Computed values

Within PBE+D3(BJ), Nb substituting for W (site 2 of 2) in W2Mo2SSe7 (P3m1) (1 in 6) is found to have a lattice constant a of 3.278 Å, a lattice constant c of 25.20 Å, a mean distance from the doped site to its 6 nearest neighbours of 2.565 Å and a change in volume per atom of 0.250 %.
In_Zr (site 1 of 2) in CeZr₃O₈ (Amm2, #38) (on 1 of 6 sublattice sites) was studied in PBEsol, where its lattice constant a equals 3.680 Å, its lattice constant b equals 7.228 Å, its lattice constant c equals 10.55 Å, its mean distance from the doped site to its 8 nearest neighbours equals 2.299 Å and its change in volume per atom equals 1.146 %.
Within r2SCAN, Sb_Mo (site 2 of 3) in a sheet of TaMo₃Se₈ (on 1 of 9 sublattice sites) is found to have a lattice constant a of 3.399 Å, a lattice constant b of 11.77 Å, a height between the outermost atoms of 3.503 Å, a mean distance from the doped site to its 6 nearest neighbours of 2.705 Å and a change in area per atom of 1.817 %.
Measurements on KMgAs (P4/nmm) find a = 4.546, c = 7.716 Å. KMgAs (P4/nmm) was studied in PBEsol, where its lattice constant a equals 4.525 Å, its lattice constant c equals 7.738 Å, its density equals 2.899 g/cm³, its mean distance to the nearest neighbour equals 2.956 Å and its mean distance from As to its 4 nearest neighbours equals 2.714 Å.
Within PBEsol, a film, in (112̄0) orientation, of NbSiC₂ (thickness: approx. 8 Å) is found to have a lattice constant a of 5.516 Å, a lattice constant b of 5.828 Å, a mean distance to the nearest neighbour of 1.901 Å and a height between the outermost atoms of 6.490 Å.
As measured, PbS (Fm-3m) has a = 5.94 Å (cubic) and a density of 7.597 g/cm³ (galena, at STP). rock-salt lead sulphide was studied in PBEsol, where its lattice constant a equals 5.908 Å, its density equals 7.707 g/cm³, its mean distance to the nearest neighbour equals 2.954 Å and its mean distance from S to its 6 nearest neighbours equals 2.954 Å.
Within PBEsol, Rh₃Te₄ (C2/m, #12) is found to have a lattice constant a of 12.68 Å, a lattice constant b of 3.996 Å, a lattice constant c of 6.812 Å, a density of 9.070 g/cm³, a mean distance to the nearest neighbour of 2.628 Å and a β of the conventional cell of 119.7 °.
Bi substituting for Si (next to 4 Si) in SnSi7 (P-43m) (1 in 28) was studied in PBE, where its lattice constant a equals 5.656 Å, its mean distance from the doped site to its 4 nearest neighbours equals 2.705 Å and its change in volume per atom equals 2.297 %.
Within PBE, Zr_Ti in barium titanium oxide (BaTiO₃) (Cmm2, #35) (biaxial ε∥ = +3% on (110), doping level 1/6) is found to have a lattice constant a of 5.637 Å, a lattice constant b of 5.821 Å, a lattice constant c of 4.354 Å, a mean distance from the doped site to its nearest neighbour of 1.999 Å and a change in volume per atom of 1.090 %.
Sb_Ge (site 5 of 5) in Ge₅Si₃ (P3m1, #156) (on 1 of 20 sublattice sites) was studied in PBE, where its lattice constant a equals 4.021 Å, its lattice constant c equals 13.11 Å, its mean distance from the doped site to its 4 nearest neighbours equals 2.630 Å and its change in volume per atom equals 1.954 %.
Within r2SCAN, Ta substituting for Zr in ZrAl3 (C2/m) (1 in 8) is found to have a lattice constant a of 5.630 Å, a lattice constant b of 5.631 Å, a lattice constant c of 9.033 Å, a mean distance from the doped site to its 12 nearest neighbours of 2.863 Å and a change in volume per atom of -1.306 %.
Within PBEsol, Cl_O (site 6 of 6) in CaZnO₂ (P3m1, #156) (dopant: Cl, 4.17%) is found to have a lattice constant a of 3.529 Å, a lattice constant c of 16.41 Å, a mean distance from the doped site to its 4 nearest neighbours of 2.417 Å and a change in volume per atom of 2.520 %.
Within PBE, Au_Zn in Cd₂ZnS₂Se (P3m1, #156) (on 1 of 4 sublattice sites) is found to have a lattice constant a of 4.139 Å, a lattice constant c of 10.27 Å, a mean distance from the doped site to its 4 nearest neighbours of 2.558 Å and a change in volume per atom of 0.583 %.
When IrSi (Pnma) is measured, a = 5.546 Å (powder, on the paper's own axes) and the density is 13.1 g/cm³. Within PBE, MnP-type iridium monosilicide (Pnma, #62) is found to have a lattice constant a of 5.575 Å, a lattice constant b of 3.272 Å, a lattice constant c of 6.312 Å, a density of 12.71 g/cm³, a mean distance to the nearest neighbour of 2.423 Å and a shortest distance between two atoms of 2.423 Å.
Within PBEsol, Sc_Ga (site 3 of 3) in Ga₃AlO₆ (Cm, #8) (on 1 of 9 sublattice sites) is found to have a lattice constant a of 12.05 Å, a lattice constant b of 3.015 Å, a lattice constant c of 5.900 Å, a mean distance from the doped site to its 4 nearest neighbours of 1.963 Å and a change in volume per atom of 1.295 %.
Al substituting for Cd in MgCdSn2O6 (R3) (1 in 4) was studied in PBEsol, where its lattice constant a equals 5.378 Å, its lattice constant c equals 14.28 Å, its mean distance from the doped site to its 6 nearest neighbours equals 2.034 Å and its change in volume per atom equals -1.709 %.